Computed values

ferroelectric LiTaO3 (R3c)
functional: DFT-PBEsol
volume: 10.5 Å³ per atom
observed: volume 10.56 Å³/atom (diffraction)

(001)-oriented orthorhombic BaI2 surface, 21.7 Å thick film
functional: SevenNet-0+D3(BJ) (machine-learned potential)
surface energy: 0.25 J/m²